Calculated properties

compound; space group; theory; remark; E_form [eV per atom]; lab value
ScPt7; Fm-3m; r²SCAN+rVV10; doubtful: it includes the strain energy of another functional's geometry; -0.56; -
Cd2Al2S2Se3; P-3m1; rev-vdW-DF2; -; -0.79; -
tetragonal YSc2Al2N5; I4/mmm; DFT-LDA; doubtful: it includes the strain energy of another functional's geometry; -1.95; -
trigonal VWS2Se2; P-3m1; rVV10; -; -0.75; -
monoclinic TiPtAl2; P21/m; r²SCAN+rVV10; -; -0.72; -
tetragonal Fe2NiAl3; P4/mmm; RPA@PBEsol; doubtful: it includes the strain energy of another functional's geometry; -0.38; -
trigonal LaCeCu2Si2; P-3m1; SevenNet-0 (machine-learned potential); -; -0.61; -
W2ZrS5Te; P3m1; r²SCAN+D3(BJ); -; -0.97; -
C10H8; P21/c; vdW-DF3-opt2; -; -0.01; formation enthalpy 78.53 kJ/mol, or 0.04522 eV/atom (298.15 K, combustion calorimetry)
trigonal Ba2SnTe3; P-3m1; DFT (r2SCAN); -; -1.45; -
orthorhombic Rb2PbS2; Ibam; hybrid DFT (HSE06); -; -0.86; -
orthorhombic LiGeNO; Pmmn; DFT (PBEsol); -; -1.14; -
monoclinic CoAu2Sn4; C2/m; BEEF-vdW; doubtful: it includes the strain energy of another functional's geometry; -0.05; -
AlSH; P-6m2; DFT (r2SCAN); -; -0.17; -
monoclinic BiSbSe3; P21/m; PET-MAD-S 1.6 (machine-learned potential); -; -0.33; -
cubic Ag3BiSe4; P-43m; DFT (PBEsol); -; -0.03; -
tetragonal MnFe5Al4; P4/mmm; DFT (r2SCAN); doubtful; -0.07; -
tetragonal Li2WS4; I-42m; r²SCAN-L; doubtful: it includes the strain energy of another functional's geometry; -0.98; -
hexagonal Ti5W; P6/mmm; optB88-vdW; doubtful: it includes the strain energy of another functional's geometry; 0.04; -
monoclinic ScMo2AlIn3; Cm; DFT (r2SCAN); -; -0.08; -
orthorhombic WCuAl; Imma; PET-OMAD-S (machine-learned potential); -; -0.08; -
rhombohedral TiVO3; R3c; DFT-LDA; "not the ground state; doubtful: it includes the strain energy of another functional's geometry"; -2.88; -
orthorhombic Pb2Ge2SSe3; Cmmm; DFT (r2SCAN); -; -0.33; -
rhombohedral Al5NP2As2; R3m; PET-OMAD-S (machine-learned potential); -; -0.47; -
monoclinic Ca2RuTaO6; C2/m; MACE-MPA-0 (machine-learned potential); -; -2.62; -
trigonal MgCd5S2Te4; P3m1; DFT-LDA; -; -0.52; -
tetragonal Cs4WO5; I4; DFT (r2SCAN); -; -2.06; -
cubic CrFe3; Pm-3m; MACE-MPA-0 (machine-learned potential); -; 0.10; -
trigonal MoSnPt3Se10; P3m1; PET-OMat-S (machine-learned potential); doubtful: it includes the strain energy of another functional's geometry; -0.34; -
orthorhombic ScTeCl; Pmmn; PET-OMAD-S+D3(BJ) (machine-learned potential); -; -1.63; -
orthorhombic TiNi2; Immm; DFT (r2SCAN); -; -0.39; -
orthorhombic CsKS; Pnma; SCAN; -; -1.28; -